Simulation summary

GeC5 (P3m1), under biaxial strain of +2.4% in the (0001) plane by DFT (LDA) -> orientationally averaged electronic relative permittivity ε_r,∞ 7.244, n_avg (long-wavelength limit, mean over directions) 2.692, double refraction (n_e − n_o) -0.043
WMoO6 (Cmcm), under biaxial strain of -1.5% in the (001) plane by DFT (PBEsol) -> atomic volume 13.6 Å^3/atom
NiAuSn8 (C222) by DFT (LDA) -> atomic volume 22.9 Å^3/atom
AgCd2AlS4 (Pmn21), +2% biaxial strain in the (001) plane by DFT (PBEsol) -> longest S–neighbour distance in the first coordination sphere 2.565 Å, (001) out-of-plane strain -1.764 %
YInN2 (Cm) by PET-OMat-S (machine-learned potential) -> bulk elastic modulus 150 GPa
Sn3PO4F3 (R3), +1% biaxial strain in the (0001) plane, other dimensions held by DFT (PBE) -> m_e* 0.86 m₀
Al2PSb (P-4m2), uniaxial strain ε = -1.2% along [100] by PBE+D3 -> lowest optical phonon frequency at Γ (imaginary shown as negative) 94.14 cm^-1
InAlS3 (P63/mmc) by DFT (PBEsol) -> m_e* 0.15 m₀
YPbSbI2 (P-6m2) by rVV10 -> lowest optical phonon frequency at Γ (imaginary shown as negative) -78.31 cm^-1
cubic perovskite GeTiO3 by WC+SOC -> theoretical minimum vertical band gap 2.083 eV
WSe2, free-standing 2D crystal, biaxial in-plane strain ε = -1% by HSE06@PBE -> theoretical E_g 2.08 eV
wurtzite BAs (P63mc) by hybrid DFT (HSE06) -> theoretical minimum vertical band gap 3.043 eV [experimental value: BAs (zinc blende, F-43m): smallest direct gap = 4.12 eV (300 K, spectroscopic ellipsometry)]
rutile RuO2 by DFT (PBEsol) -> electronic DOS in a window of about ±0.2 eV centered on the Fermi energy 0.583 states/eV per atom
YLuSi2O7 (C2) by TPSS -> harmonic average of the effective mass of holes over crystal directions 2.441 m₀
β-Mg3As2 (P-3m1), +2% biaxial strain in the (10-10) plane, other dimensions held by HSE06@PBE (remark: doubtful: the k-points may have missed a band edge, or a crossing of bands) -> theoretical E_g 1.47 eV [experimental value: unstrained Mg3As2 (cubic, Ia-3): band gap = 2.6 eV]
Sr3HfTi2O9 (P-3m1), under biaxial strain of +1.5% in the (0001) plane by DFT (PBEsol) -> (0001) out-of-plane strain -1.063 %
Ba2SrTi3O9 (Cmmm) by DFT (PBE) (remark: doubtful: it includes the strain energy of another functional's geometry) -> ΔE_f -3.09 eV/atom
CSi5N8 (I-4), uniaxial strain ε = -1.5% along [001] by DFT (PBEsol) -> E_strained − E_unstrained 1.837 meV atom⁻¹, uniaxial normal stress (compression negative) -4.324 GPa
GeS, free-standing 2D crystal, biaxial in-plane strain ε = +0.5% by DFT (PBE) -> CBM depth below vacuum 3.33 eV
KFeSSe (Cc), +3.6% biaxial strain in the (001) plane by MACE-MPA-0 (machine-learned potential) (remark: not the ground state) -> atomic volume 26.7 Å^3/atom
TaNbN2 (Pmm2), Pmm2 chemical order, 33% hetero-pairs by DFT (LDA) -> atomic volume 10.5 Å^3/atom
alpha-SnS (Pnma) by rev-vdW-DF2 -> a-axis lattice constant 11.31 Å, cell length b 4.024 Å, unit-cell parameter c 4.317 Å, mass per unit volume 5.095 g/cm^3, average nearest-neighbor distance 2.651 Å, shortest Sn–neighbor distance in the first coordination shell 2.651 Å [experimental value: a = 11.2, b = 3.987, c = 4.334 Å (diffraction, on the paper's own axes), density = 5.197 g/cm³ (herzenbergite, GeS type, 298 K, X-ray diffraction)]
Mn2AuZn (P4/mmm) by DFT (PBE) -> electronic DOS in a window of about ±0.4 eV centered on the Fermi energy 0.602 states/eV per atom, maximum spin magnetic moment on a single atom 3.524 Bohr magnetons
M'-YTaO4, uniaxial strain ε = -1% along [010] by DFT (PBE) -> longest O–neighbour distance in the first coordination sphere 2.000 Å, mean ε_trans 0.208 %